Calculated properties

BeCd2ZnSe4 in Pmm2 by DFT (PBEsol) → ρ_calc 5.417 g/cm3, mean nearest-neighbour (NN) spacing 2.393 Å, unit-cell edge length a 4.010 Å, lattice constant b 8.024 Å, lattice parameter c 5.859 Å, average Zn-site bond length (4 nearest neighbors) 2.456 Å
Cu4NBr in P-43m by DFT (PBEsol) → ρ_calc 5.571 g/cm3, mean nearest-neighbour (NN) spacing 1.873 Å, unit-cell edge length a 4.699 Å, average Br-site bond length (4 nearest neighbors) 2.277 Å
Pb2TeS5 in C2/c by DFT (PBEsol) → ρ_calc 5.889 g/cm3, mean nearest-neighbour (NN) spacing 2.513 Å, unit-cell edge length a 14.51 Å, lattice constant b 7.025 Å, lattice parameter c 9.731 Å, conventional unit-cell parameter β 127.0 degrees
Li3Se2Tl in Cmme by DFT (PBEsol) → ρ_calc 3.430 g/cm3, mean nearest-neighbour (NN) spacing 2.495 Å, unit-cell edge length a 7.528 Å, lattice constant b 9.380 Å, lattice parameter c 10.51 Å, average Tl-site bond length (2 nearest neighbors) 2.970 Å
GaNaTe2 in I-42d by DFT (PBEsol) → ρ_calc 4.365 g/cm3, mean nearest-neighbour (NN) spacing 2.737 Å, unit-cell edge length a 7.176 Å, lattice parameter c 10.28 Å, average Na-site bond length (4 nearest neighbors) 3.107 Å
BiCl6Rb3 in Fm-3m by DFT (r2SCAN) → ρ_calc 2.953 g/cm3, mean nearest-neighbour (NN) spacing 3.007 Å, unit-cell edge length a 11.51 Å, first-shell ⟨d⟩ at the Rb site 3.871 Å; vs measured: BiCl6Rb3 (phase not stated): density = 3.24 g/cm³ (298 K, pycnometry)
Co2CrP2Re in Pmn2_1 by DFT (PBE) → ρ_calc 9.943 g/cm3, mean nearest-neighbour (NN) spacing 2.260 Å, unit-cell edge length a 3.637 Å, lattice constant b 5.737 Å, lattice parameter c 6.692 Å, first-shell ⟨d⟩ at the Cr site 2.400 Å
AgAlCoPt in F-43m by DFT (PBEsol) → ρ_calc 11.58 g/cm3, mean nearest-neighbour (NN) spacing 2.626 Å, unit-cell edge length a 6.064 Å, average Co-site bond length (8 nearest neighbors) 2.626 Å
cubic perovskite caesium germanium iodide by DFT (PBEsol) → ρ_calc 4.905 g/cm3, mean nearest-neighbour (NN) spacing 3.158 Å, unit-cell edge length a 5.833 Å, average Cs-site bond length (12 nearest neighbors) 4.125 Å; vs measured: a = 6.05 Å (cubic perovskite, 573 K)
Heusler Ag2InLi by DFT (PBEsol) → ρ_calc 8.140 g/cm3, mean nearest-neighbour (NN) spacing 2.817 Å, unit-cell edge length a 6.506 Å, average In-site bond length (8 nearest neighbors) 2.817 Å; vs measured: a = 6.57 Å (290 K, X-ray powder diffraction)
NbPS4 in Cm by r²SCAN+D3(BJ) → ρ_calc 3.773 g/cm3, mean nearest-neighbour (NN) spacing 2.290 Å, unit-cell edge length a 12.82 Å, lattice constant b 3.218 Å, lattice parameter c 5.438 Å, conventional unit-cell parameter β 98.47 degrees
Ga2InP3 in P3m1 by DFT (PBE) → ρ_calc 4.238 g/cm3, mean nearest-neighbour (NN) spacing 2.410 Å, unit-cell edge length a 3.998 Å, lattice parameter c 9.829 Å, average P-site bond length (4 nearest neighbors) 2.453 Å